Q: What does revPBE give for CaGa2O4 (space group Pna21)?
A: The V/N is 14.0 Å^3/atom.
Experimentally, it has a volume of 12.69 Å³/atom (diffraction).

Q: What does vdW-DF2 give for rock-salt LiCl (space group Fm-3m)?
A: The V/N is 17.6 Å^3/atom.
Experimentally, it has a volume of 17.00 Å³/atom (diffraction).

Task: estimate the HSE06+D3 result for BeAl6O10 (space group P21/c).
Answer: V/N 8.4 Å^3/atom

Q: What does r2SCAN+D4 give for YB4 (space group P4/mbm)?
A: The V/N is 10.0 Å^3/atom.
As measured, it has a volume of 10.16 Å³/atom (diffraction).

Task: estimate the revTPSS result for Al2W3O12 (space group Pbcn).
Answer: V/N 15.8 Å^3/atom

Q: What does BEEF-vdW give for Ag8SnSe6 (space group Pmn21)?
A: The V/N is 24.9 Å^3/atom.
Experimentally, Ag8SnSe6 (Pmn21) has a volume of 22.80 Å³/atom (diffraction).

Q: What does PET-OMat (a learned potential that was trained on PBE), at its own relaxed structure and not DFT's give for L21 Fe2VSn?
A: The V/N is 13.4 Å^3/atom.
As measured, Fe2VSn (Fm-3m) has a volume of 13.23 Å³/atom (diffraction).

Task: estimate the MS2 result for orthorhombic perovskite NaMnF3.
Answer: V/N 12.6 Å^3/atom
In the lab, it shows a volume of 12.76 Å³/atom (diffraction).

Task: estimate the DFT (r2SCAN) result for brannerite-type MgV2O6.
Answer: V/N 11.2 Å^3/atom
Measurements on it find a volume of 11.28 Å³/atom (diffraction).

Q: What does BEEF-vdW give for YAl2 (space group Fd-3m)?
A: The V/N is 20.2 Å^3/atom.

Q: What does vdW-DF3-opt2 give for Mn3Sn (space group P63/mmc)?
A: The V/N is 13.8 Å^3/atom.
As measured, Mn3Sn (P63/mmc) has a volume of 15.77 Å³/atom (diffraction).

Task: estimate the DFT (r2SCAN) result for chalcopyrite MgSiP2.
Answer: V/N 20.9 Å^3/atom
When it is measured, the volume is 20.65 Å³/atom (diffraction).

Q: What does r2SCAN0 give for Y-123 (Ba2YCu3O7)?
A: The V/N is 13.2 Å^3/atom.
When it is measured, the volume is 13.28 Å³/atom (diffraction).

Q: What does r2SCAN0 give for Na2Ti3O7 (space group P21/m)?
A: The V/N is 11.8 Å^3/atom.
When it is measured, the volume is 12.16 Å³/atom (diffraction).

Task: estimate the r2SCAN0 result for Ag2WO4 (space group Pnn2).
Answer: V/N 13.8 Å^3/atom

Q: What does LAK give for BiTeI (space group P3m1)?
A: The V/N is 42.3 Å^3/atom.

Task: estimate the BLYP result for CsB3O5 (space group P212121).
Answer: V/N 15.1 Å^3/atom
Measurements on it find a volume of 13.49 Å³/atom (diffraction).

Task: estimate the PET-MAD (a learned potential that was trained on r2SCAN), at its own relaxed structure and not DFT's result for SbF3 (space group Ama2).
Answer: V/N 16.0 Å^3/atom
When it is measured, the volume is 16.76 Å³/atom (diffraction).

Q: What does r2SCAN+rVV10 give for FeSi-type PdGa?
A: The V/N is 14.6 Å^3/atom.
In the lab, PdGa (P213) shows a volume of 14.68 Å³/atom (295 K, diffraction).

Q: What does OFR2 give for Sn2P2S6 (space group Pc)?
A: The V/N is 23.2 Å^3/atom.
Experiment gives it a volume of 22.86 Å³/atom (diffraction).

Q: What does optB86b-vdW give for α-CdSO4?
A: The V/N is 12.3 Å^3/atom.
In experiments on it, the volume is 12.12 Å³/atom (diffraction).

Q: What does DFT-PBE give for BaNd2Ti3O10 (space group P21/m)?
A: The V/N is 13.4 Å^3/atom.
When it is measured, the volume is 12.99 Å³/atom (diffraction).

Q: What does vdW-DF-cx give for LaV2Al20 (space group Fd-3m)?
A: The V/N is 16.7 Å^3/atom.
Experiment gives it a volume of 16.99 Å³/atom (293 K, diffraction).

Q: What does HSEsol give for Eu3Sb4S9 (space group Pnma)?
A: The V/N is 23.8 Å^3/atom.
In the lab, it shows a volume of 24.77 Å³/atom (diffraction).

Task: estimate the DFT-PBE result for MnP-type NiSi.
Answer: V/N 12.2 Å^3/atom
Experiment gives it a volume of 12.09 Å³/atom (diffraction).

Q: What does hybrid DFT (HSE06) give for D022 TaPd3 (space group I4/mmm)?
A: The V/N is 15.1 Å^3/atom.
Experiment gives TaPd3 (I4/mmm) a volume of 15.01 Å³/atom (diffraction).

Q: What does DFT-PBE give for hcp Tc (space group P63/mmc)?
A: The V/N is 14.4 Å^3/atom.
In experiments on it, the volume is 14.30 Å³/atom (diffraction).

Task: estimate the rVV10 result for Fe3Al2Si4 (space group Cmcm).
Answer: V/N 12.7 Å^3/atom
In experiments on it, the volume is 12.81 Å³/atom (293 K, diffraction).

Q: What does MS2 give for KAg2PS4 (space group I-42m)?
A: The V/N is 22.6 Å^3/atom.
In the lab, KAg2PS4 (I-42m) shows a volume of 22.56 Å³/atom (diffraction).

Q: What does revPBE give for BaMgF4 (space group Cmc21)?
A: The V/N is 15.9 Å^3/atom.
In the lab, it shows a volume of 14.44 Å³/atom (100 K, diffraction).

Task: estimate the DFT (r2SCAN) result for chalcopyrite TlCuSe2.
Answer: V/N 25.7 Å^3/atom
Experiment gives TlCuSe2 (I-42d) a volume of 24.81 Å³/atom (diffraction).

Q: What does AM05 give for PbHfO3 (space group Pbam)?
A: The V/N is 14.0 Å^3/atom.
Experimentally, it has a volume of 13.97 Å³/atom (diffraction).